First-principles data

HISS predicts that the (10-10) surface of D019 WIr3 (space group P63/mmc) (19.0 Å film) has an electron work function of 5.19 eV.
As measured, CoPd (alloy, Fm-3m) has a saturation moment per atom of 1.165 μB (magnetic induction). DFT (PBEsol) predicts that CoPd (space group P-6m2) has a net magnetic moment μ of 1.08 μ_B/atom.